Calculated properties

At the PBE+D3 level, chalcopyrite CuInSe2 [I-42d] shows a unit cell dimension a of 5.788 Å and a length of lattice vector c of 11.652 Å. Experiment gives it a = 5.773, c = 11.55 Å. At the rVV10 level, B2 YRh shows a net magnetic moment μ of 0.00 μ_B/atom. At the LAK level, spinel MnFe2O4 shows a formation enthalpy of -1.95 eV per atom. In experiments on it, the formation enthalpy is -1226 kJ/mol (cubic, 298 K). According to PBE+D3, CuB2O4 [I-42d] has a spin moment of copper of 0.64 μB. At the vdW-DF-cx level, Rb2CuCl4 [Cmce] shows a theoretical bandgap of 0.31 eV. According to r2SCAN+D3, orthoferrite YbFeO3 [Pnma] has a spin moment of ytterbium of 0.90 μB and a spin moment of iron of 3.75 μB. At the r2SCAN0 level, ZrSiO4 [I41/amd] shows a static εr of 11.5. Measurements on ZrSiO4 (I41/amd) find a static permittivity of 12 (tetragonal). According to LAK, HfGeO4 [I41/a] has a unit cell dimension a of 4.887 Å and a length of lattice vector c of 10.615 Å. Experimentally, it has a = 4.85, c = 10.5 Å (scheelite). At the r2SCAN+D3 level, marcasite-type FeSe2 shows a bulk modulus B of 130 GPa. When it is measured, the bulk modulus is 114.1 GPa (marcasite, single crystal, 298 K, third-order Birch-Murnaghan fit, K0' fixed at 4.6, single-crystal X-ray diffraction). At the r2SCANh level, SmBiW2O9 [Pnma] shows an atomic volume of 14.1 A^3/atom. In experiments on it, the volume is 14.09 Å³/atom (293 K, diffraction). According to vdW-DF2, LiLuF4 [I41/a] has a theoretical minimum direct band gap of 7.23 eV. Experiment gives it a band gap of 10.4 eV (scheelite, single crystal). At the PBEsol level, fluorite CdF2 [Fm-3m] shows a shear modulus of a randomly oriented polycrystal of 30.9 GPa, an effective isotropic Young modulus Y of 84.7 GPa, a Poisson's ratio of a randomly oriented polycrystal of 0.370, an elastic stiffness constant C11 of 183 GPa, an elastic stiffness constant C12 of 71.5 GPa and an elastic stiffness constant C13 of 71.5 GPa. Experimentally, it has a shear modulus of 33 GPa, a Poisson's ratio of 0.358 (fluorite, 295 K, Hill average of single-crystal constants, ultrasonic pulse), a C11 of 184 GPa (fluorite, single crystal, 295 K) and a C12 of 68 GPa (fluorite, single crystal, 300 K, ultrasonic).